Computed values

With r²SCAN, we obtain for Cu2ZnGeTe2Se2 (P1) a density of 5.773 g/cm³, a mean distance to the nearest neighbour of 2.455 Å, a lattice constant a of 5.810 Å, a lattice constant b of 5.814 Å, a lattice constant c of 7.058 Å and a mean distance from Te to its 4 nearest neighbours of 2.595 Å. Calculations on cubic antiperovskite Sr$_3$GeO with r²SCAN yield a density of 4.547 g/cm³, a mean distance to the nearest neighbour of 2.731 Å, a lattice constant a of 5.044 Å and a mean distance from the Ge site to its 12 nearest neighbours of 3.567 Å. Calculations on Hf$_2$Zn$_2$S$_5$O (P1, no. 1) with r²SCAN yield a density of 5.694 g/cm³, a mean distance to the nearest neighbour of 2.223 Å, a lattice constant a of 6.034 Å, a lattice constant b of 6.328 Å, a lattice constant c of 6.469 Å and a mean distance from O to its 4 nearest neighbours of 2.548 Å. Calculations on BaPbBiTaO6 (Cm) with r²SCAN yield a density of 8.812 g/cm³, a mean distance to the nearest neighbour of 2.122 Å, a lattice constant a of 10.22 Å, a lattice constant b of 5.950 Å, a lattice constant c of 6.239 Å and a β of the conventional cell of 124.4 °. Calculations on GaAgTe$_2$ (R3m, no. 160) with r²SCAN yield a density of 5.735 g/cm³, a mean distance to the nearest neighbour of 2.646 Å, a lattice constant a of 4.477 Å, a lattice constant c of 21.66 Å and a mean distance from the Ga site to its 4 nearest neighbours of 2.730 Å. As measured, GaAgTe2 (chalcopyrite, I-42d) has a density of 6.05 g/cm³ (X-ray). Calculations on La$_3$H$_3$I$_2$ClBr$_3$ (Cm, no. 8) with r2SCAN+D3(BJ) yield a density of 4.835 g/cm³, a mean distance to the nearest neighbour of 2.735 Å, a lattice constant a of 7.144 Å, a lattice constant b of 12.37 Å, a lattice constant c of 7.738 Å and a β of the conventional cell of 107.6 °. With r²SCAN, we obtain for BeK$_2$Cs$_2$Sb$_2$ (R$\bar{3}$m, no. 166) a density of 3.053 g/cm³, a mean distance to the nearest neighbour of 3.129 Å, a lattice constant a of 6.097 Å, a lattice constant c of 30.24 Å and a mean distance from the Sb site to its first shell of neighbours of 2.274 Å. Calculations on cubic perovskite ZnRbF$_3$ with r²SCAN yield a density of 4.982 g/cm³, a mean distance to the nearest neighbour of 2.224 Å, a lattice constant a of 4.107 Å and a mean distance from the Rb site to its 12 nearest neighbours of 2.904 Å. Measurements on it find a = 4.11 Å (cubic perovskite, low-temperature phase). With HSE, we obtain for Zn$_2$NaRbP$_2$ (P$\bar{3}$m1, no. 164) a density of 3.578 g/cm³, a mean distance to the nearest neighbour of 2.691 Å, a lattice constant a of 4.077 Å, a lattice constant c of 9.710 Å and a mean distance from the Na site to its 12 nearest neighbours of 3.164 Å. Calculations on HgLi$_2$SiS$_2$Se$_2$ (Fmm2, no. 42) with r²SCAN yield a density of 4.326 g/cm³, a mean distance to the nearest neighbour of 2.302 Å, a lattice constant a of 7.901 Å, a lattice constant b of 8.062 Å, a lattice constant c of 11.20 Å and a mean distance from the Li site to its 4 nearest neighbours of 2.470 Å. With GGA-PBEsol, we obtain for AlInBeTe$_4$ (I$\bar{4}$, no. 82) a density of 5.234 g/cm³, a mean distance to the nearest neighbour of 2.529 Å, a lattice constant a of 6.004 Å, a lattice constant c of 11.64 Å and a mean distance from Te to its 3 nearest neighbours of 2.629 Å. With r²SCAN, we obtain for LuBa$_2$AsO$_6$ (Fm$\bar{3}$m, no. 225) a density of 7.637 g/cm³, a mean distance to the nearest neighbour of 2.103 Å, a lattice constant a of 8.142 Å and a mean distance from the As site to its 6 nearest neighbours of 1.866 Å. Calculations on Ru$_2$Mo (Cmcm, no. 63) with r²SCAN yield a density of 11.63 g/cm³, a mean distance to the nearest neighbour of 2.678 Å, a lattice constant a of 2.752 Å, a lattice constant b of 14.19 Å, a lattice constant c of 4.359 Å and a mean distance from the Ru site to its 12 nearest neighbours of 2.717 Å. Calculations on CaAg2La (Fm-3m) with GGA-PBEsol yield a density of 6.482 g/cm³, a mean distance to the nearest neighbour of 3.202 Å, a lattice constant a of 7.395 Å and a mean distance from the Ag site to its 8 nearest neighbours of 3.202 Å. With HSE, we obtain for GaBPSb (I212121) a density of 5.143 g/cm³, a mean distance to the nearest neighbour of 2.189 Å, a lattice constant a of 5.320 Å, a lattice constant b of 5.409 Å, a lattice constant c of 10.47 Å and a mean distance from the B site to its 4 nearest neighbours of 2.150 Å. With r²SCAN, we obtain for Rb$_2$Te$_5$ (C2/m, no. 12) a density of 4.758 g/cm³, a mean distance to the nearest neighbour of 3.101 Å, a lattice constant a of 11.70 Å, a lattice constant b of 9.285 Å, a lattice constant c of 5.828 Å and a β of the conventional cell of 116.9 °. When it is measured, a = 12.144, b = 9.124, c = 5.75 Å (experimental cell quoted from ICSD 30734, on the paper's own axes). Calculations on AlCo$_2$Cr (Fm$\bar{3}$m, no. 225) (biaxial ε$_∥$ = +1%, (001) plane) with r²SCAN yield a density of 7.125 g/cm³, a mean distance to the nearest neighbour of 2.461 Å, a shortest distance from Co to its first shell of neighbours of 2.461 Å, a longest distance from Co to its first shell of neighbours of 2.461 Å and a strain normal to the (001) plane of -1.082 %. With GGA-PBEsol, we obtain for TaRu3 (P63/mmc) a density of 14.03 g/cm³, a mean distance to the nearest neighbour of 2.690 Å, a lattice constant a of 5.524 Å, a lattice constant c of 4.338 Å and a mean distance from the Ta site to its 12 nearest neighbours of 2.729 Å. Calculations on Sn$_2$Pb$_3$S$_5$ (R$\bar{3}$m, no. 166) with HSE yield a density of 6.570 g/cm³, a mean distance to the nearest neighbour of 2.946 Å, a lattice constant a of 4.177 Å, a lattice constant c of 51.16 Å and a mean distance from the S site to its 6 nearest neighbours of 2.954 Å. Calculations on SnLi$_2$K$_2$Se$_4$ (C2/m, no. 12) with HSE yield a density of 3.902 g/cm³, a mean distance to the nearest neighbour of 2.695 Å, a lattice constant a of 15.00 Å, a lattice constant b of 4.098 Å, a lattice constant c of 7.823 Å and a β of the conventional cell of 111.2 °. Calculations on Ir$_4$Zr$_3$HfCa$_2$ (C222, no. 21) with r²SCAN yield a density of 9.691 g/cm³, a mean distance to the nearest neighbour of 2.784 Å, a lattice constant a of 6.356 Å, a lattice constant b of 11.04 Å, a lattice constant c of 6.357 Å and a mean distance from Hf to its 4 nearest neighbours of 2.680 Å. With GGA-PBEsol, we obtain for Al$_2$Nb$_3$ (P4/mbm, no. 127) a density of 6.576 g/cm³, a mean distance to the nearest neighbour of 2.589 Å, a lattice constant a of 6.960 Å, a lattice constant c of 3.469 Å and a mean distance from the Al site to its first shell of neighbours of 2.481 Å. With GGA-PBEsol, we obtain for Al$_2$RuPt (Fm$\bar{3}$m, no. 225) a density of 10.78 g/cm³, a mean distance to the nearest neighbour of 2.597 Å, a lattice constant a of 5.998 Å and a mean distance from the Ru site to its 8 nearest neighbours of 2.597 Å. Calculations on trigonal Ti$_2$C (R$\bar{3}$m, no. 166) with r²SCAN yield a density of 4.512 g/cm³, a mean distance to the nearest neighbour of 2.113 Å, a lattice constant a of 3.082 Å, a lattice constant c of 14.46 Å and a mean distance from the Ti site to its 3 nearest neighbours of 2.113 Å. With r²SCAN, we obtain for TaGeSb (P4/nmm, no. 129) a density of 10.90 g/cm³, a mean distance to the nearest neighbour of 2.758 Å, a lattice constant a of 3.742 Å, a lattice constant c of 8.166 Å and a mean distance from the Ta site to its 9 nearest neighbours of 2.835 Å. Calculations on AlAcLi$_2$Te$_3$S (Cm, no. 8) with r²SCAN yield a density of 5.047 g/cm³, a mean distance to the nearest neighbour of 2.544 Å, a lattice constant a of 8.508 Å, a lattice constant b of 10.49 Å, a lattice constant c of 6.463 Å and a β of the conventional cell of 128.8 °. With r²SCAN, we obtain for CdPt$_2$CaSr (Imm2, no. 44) a density of 8.864 g/cm³, a mean distance to the nearest neighbour of 2.872 Å, a lattice constant a of 4.479 Å, a lattice constant b of 5.937 Å, a lattice constant c of 8.881 Å and a mean distance from the Cd site to its 4 nearest neighbours of 2.770 Å. With r²SCAN, we obtain for tetragonal KN$_3$ a density of 2.064 g/cm³, a mean distance to the nearest neighbour of 1.619 Å, a lattice constant a of 6.100 Å, a lattice constant c of 7.015 Å and a mean distance from the K site to its 8 nearest neighbours of 2.948 Å. Experiment gives it a density of 2.045 g/cm³ and a = 6.1, c = 7.07 Å (F5_2 type). Calculations on Ba2SSe (R3m) with HSE yield a density of 4.640 g/cm³, a mean distance to the nearest neighbour of 3.228 Å, a lattice constant a of 4.506 Å, a lattice constant c of 23.55 Å and a mean distance from the Ba site to its 6 nearest neighbours of 3.259 Å. With r²SCAN, we obtain for La$_3$Sb$_2$Te (P$\bar{3}$m1, no. 164) a density of 6.229 g/cm³, a mean distance to the nearest neighbour of 3.244 Å, a lattice constant a of 4.629 Å, a lattice constant c of 11.32 Å and a mean distance from the La site to its 6 nearest neighbours of 3.272 Å. With r²SCAN, we obtain for Ga$_2$AuAgSe$_4$ (P2/m, no. 10) a density of 5.082 g/cm³, a mean distance to the nearest neighbour of 2.437 Å, a lattice constant a of 6.250 Å, a lattice constant b of 6.340 Å, a lattice constant c of 6.274 Å and a β of the conventional cell of 92.52 °. With r²SCAN, we obtain for CuSrSi (P$\bar{6}$m2, no. 187) a density of 4.390 g/cm³, a mean distance to the nearest neighbour of 2.680 Å, a lattice constant a of 4.079 Å, a lattice constant c of 4.705 Å and a mean distance from the Cu site to its 3 nearest neighbours of 2.355 Å.